Simulation summary

MoCo₃NiSi₇ [Pmm2] by PET-OMat-S (machine-learned potential) -> volume 13 Å³/atom
Ba₂LaNbO₆ [C2/m] by r²SCAN -> volume 16 Å³/atom [measured: volume 15.61 Å³/atom (300 K, diffraction)]
Fe₂Pt₅Zn [I4/mmm], ferromagnetic by mBEEF -> volume 14 Å³/atom
ZnNi₅ [Cmmm] by GGA-PBEsol -> lowest Γ-point phonon frequency excluding acoustic modes (imaginary reported as negative) 172.7 cm-1
Y4CoIrPd [P2/m] by vdW-DF-cx (remark: doubtful: it includes the strain energy of another functional's geometry) -> formation enthalpy -0.6 eV atom⁻¹
Mn14FeCo [P4/mmm] by MEAM (force field) -> second-order elastic constant C44 63.13 GPa, VRH Poisson's ratio 0.366, vL (polycrystal) 5.155 km s⁻¹, shear sound speed (polycrystalline) 2.372 km s⁻¹, θD^el 344.6 K
3R-MoS₂ [R3m], [11-20], [0001] shear strain component = +6.75% by GFN1-xTB (tight binding) (remark: doubtful: it relaxed to a cell whose proportions differ from the given one's by over 8%) -> directional harmonic mean hole mass ⟨1/mh*⟩⁻¹ 0.984 m_e, strain energy per atom 2.348 meV atom⁻¹, τ 0.640 GPa [measured: unstrained MoS2 (2H, P63/mmc): hole mass 0.8 m_e (in the basal plane, 20 K, ARPES)]
IrPO₂F₆ [Cmmm] by HSE06+D3 -> net spin moment 0.2 μB/atom
elpasolite Cs₂NaYbCl₆, -1.2% (001) biaxial strain by TASK (remark: doubtful) -> directional harmonic mean hole mass ⟨1/mh*⟩⁻¹ 1.986 m_e
pyrite-type PdS2 [Pa-3], at 4 GPa by SCAN -> electronic density of states near the Fermi level (within about 0.4 eV) 0.539 states/eV per atom
Ti₅Mo₄Ni [P4/mmm] by HISS -> volume 15 Å³/atom
Na₂Li₂TiS₂O₂ [C2/m], pressure: 8 GPa by r²SCAN -> lattice parameter a 11.26 Å, lattice parameter b 3.181 Å, lattice parameter c 7.615 Å, theoretical density 3.043 g/cm3, mean nearest-neighbor separation 2.056 Å, min. O–1NN distance 1.814 Å
NaAg2YCl6 [R3] by optB88-vdW -> volume 25 Å³/atom
ordered Li₃As₀.₅Sb₀.₅ [P-6m2] by r²SCAN (remark: without LO-TO splitting) -> highest Γ-point phonon frequency 463 cm-1
MnNi₅Ga₄ [P4/mmm], pressure: 10 GPa by PBEsol+SOC -> net spin moment 0.4 μB/atom
BeZnSiGeAs₄ [P1] by DFT-LDA (remark: doubtful: it includes the strain energy of another functional's geometry) -> energy difference ΔE with respect to the I-4 ordered configuration -1.615 meV atom⁻¹
TaRh [P4/nmm] by PET-OMat-S (machine-learned potential) -> isotropic shear modulus μ (Hill approximation) 57.13 GPa, E_VRH 156.9 GPa, second-order elastic constant C11 256.3 GPa, second-order elastic constant C12 226.0 GPa, second-order elastic constant C13 164.8 GPa, second-order elastic constant C33 244.4 GPa
Ni₃Au₂Zn₃ [P-4m2], uniaxial strain ∥ [001]: -1.5% by WC -> electronic density of states near the Fermi level (within about 0.2 eV) 0.395 states/eV per atom
ordered Mg₀.₂₅Zn₀.₅Hg₀.₂₅Se [I-4] by PET-MAD-S 1.6+D3(BJ) (machine-learned potential) -> isotropic shear modulus μ (Hill approximation) 21.34 GPa, E_VRH 56.74 GPa, second-order elastic constant C11 73.92 GPa, second-order elastic constant C12 47.02 GPa, second-order elastic constant C13 46.78 GPa, second-order elastic constant C33 69.63 GPa
Na₃Sr₃Sb₂Bi [P-62m] by r²SCAN -> second-order elastic constant C13 17.45 GPa, second-order elastic constant C33 67.99 GPa, second-order elastic constant C44 26.00 GPa, VRH Poisson's ratio 0.197, vL (polycrystal) 3.732 km s⁻¹, shear sound speed (polycrystalline) 2.292 km s⁻¹
IrGe2 [Fm-3m] by RPA@r2SCAN -> formation enthalpy -0.2 eV atom⁻¹
Ga₆TeSe₂S₃ [P3m1] by LDA (VWN) -> computed E_gap 0.0 eV
CdSn₃Zn₂O₆ [Cmm2] by r2SCAN+rVV10 -> formation enthalpy -1.2 eV atom⁻¹
CoAg₄Cu₃ [Pm] by PBEsol+DMFT -> largest local d moment surviving at long times in the paramagnet 1.556 Bohr magnetons, largest instantaneous d-shell moment m_inst 1.807 Bohr magnetons, mass enhancement m*/m 4.777
PbGe₇SeTe₇ [Cm], uniaxial strain ∥ [100]: -4.5% by r²SCAN -> lattice parameter a 14.47 Å, lattice parameter b 4.173 Å, lattice parameter c 15.76 Å, theoretical density 6.072 g/cm3, mean nearest-neighbor separation 2.785 Å, min. Pb–1NN distance 3.037 Å
Zn₇S₃Se₄ [Imm2], +1% (001) biaxial strain by Stillinger-Weber (force field) -> strain energy per atom 1.477 meV atom⁻¹, average in-plane normal stress (+ tensile, − compressive) 1.096 GPa
PbH3Cl [Cmc21] by rVV10 (remark: without LO-TO splitting) -> highest Γ-point phonon frequency 1802 cm-1
SnCN₂ [R-3m] by WC -> volume 16 Å³/atom
Cs2NaInCl6 [Fm-3m] by PBEsol+SOC -> electron effective mass m* 0.42 m_e
AgF, sheet by r²SCAN -> conduction band minimum below the vacuum level 5.4 eV
K2ScRuO6 [Fm-3m] by r²SCAN -> electronic density of states near the Fermi level (within about 0.2 eV) 0.380 states/eV per atom, isotropic shear modulus μ (Hill approximation) 88.23 GPa, E_VRH 220.0 GPa, second-order elastic constant C11 298.8 GPa, second-order elastic constant C12 67.77 GPa, second-order elastic constant C44 73.61 GPa
Ba₂CoPtN [P4/mmm], pressure: 6 GPa by HSE -> computed E_gap 0.0 eV